HSEsol predicts that InAl3Ga2N6 [Cm, #8] (biaxially strained by -1.5% in the (001) plane) has a calculated bandgap of 3.8 eV.
optB86b-vdW+SOC predicts that FeGe2 [Fmmm, #69] has a calculated bandgap of 0.0 eV. Measurements on FeGe2 (I4/mcm) find a band gap of 0 eV (metallic, no gap).
r2SCAN0 gives GaAlBAs3 [P3m1, #156] (under 10 GPa) a calculated bandgap of 2.1 eV.
TASK predicts that Ba2AuP [Fm-3m] (+1.5% biaxial strain in the (111) plane, other dimensions held) has a calculated bandgap of 1.5 eV.
WC predicts that Co [Pm-3n, #223] has a calculated bandgap of 0.0 eV. Experimentally, Co (P63/mmc) has a band gap of 0 eV (a metal, no gap).
rev-vdW-DF2 gives MgIrRhAl [F-43m] a calculated bandgap of 0.0 eV.
LDA predicts that Ba2RuH6 [Fm-3m, #225] has a calculated bandgap of 1.7 eV.
r2SCAN+rVV10 predicts that Cu5InSb [P4/mmm, #123] has a calculated bandgap of 0.0 eV.
HSE06 predicts that Mg2LaZn3 [P6/mmm, #191] has a calculated bandgap of 0.0 eV.
DD-r2SCANH gives GaN a calculated bandgap of 3.6 eV. In the lab, it shows a band gap of 3.39 eV (2H, 300 K).
GW (G₀W₀@r2SCAN) predicts that Al4GaSb4As [Imm2, #44] has a calculated bandgap of 1.5 eV.
r²SCAN gives SrPbS2O8 [P-3m1, #164] a calculated bandgap of 4.5 eV.
optB86b-vdW+U predicts that Mg5ZnS2Te4 [P3m1, #156] (biaxially strained by -1.2% in the (0001) plane) has a calculated bandgap of 1.6 eV.
DD-r2SCANH gives 33R-SiC [R3m] (-0.5% biaxial strain in the (11-20) plane) a calculated bandgap of 3.1 eV. Experiment gives unstrained SiC (33R, R3m) a band gap of 3.0 eV.
r²SCAN predicts that Ba4Au2AsP [P2/m] has a calculated bandgap of 0.8 eV.
HSEsol predicts that Mg2Sb2O7 [C2/m] has a calculated bandgap of 4.2 eV.
HLE17 gives Ba3SrMg2S6 [Cm, #8] a calculated bandgap of 3.2 eV.
LDA gives In3GaAsPSb2 [Cm, #8] (biaxially strained by -0.5% in the (001) plane) a calculated bandgap of 0.0 eV.
PBEsol+D3 predicts that Cs4Cu4Te3Se [Cm, #8] has a calculated bandgap of 1.6 eV.
HSE06 predicts that In2Ga2AsSb3 [Pmm2, #25] (biaxially strained by +2% in the (100) plane) has a calculated bandgap of 0.0 eV.
HSE06+D3(BJ) gives TaMoS3Te [P3m1, #156] (biaxially strained by +1% in the (0001) plane) a calculated bandgap of 0.0 eV.
mBEEF gives Pb6HgSe7 [I4/mmm, #139] a calculated bandgap of 0.3 eV.
HSEsol gives TaV2W3C3 [P3m1, #156] a calculated bandgap of 0.0 eV.
HSE06 gives In4SnPb3 [C222] a calculated bandgap of 0.0 eV.